First-principles data

r²SCAN run on fcc Ti finished: average volume per atom = 17 Å³/atom; vs measured: Ti (P63/mmc): volume 17.66 Å³/atom (diffraction)
PET-MAD-S 1.6 (machine-learned potential) run on orthorhombic Hf3GeN [Cmcm, No. 63] finished: average volume per atom = 16 Å³/atom
r²SCAN run on LiNbO3-type ZnSnO3, +2.4% uniaxial strain parallel to [1-100] finished: average volume per atom = 11 Å³/atom
r²SCAN run on monoclinic Y3Co2Sn3 [C2/m, No. 12] finished: average volume per atom = 22 Å³/atom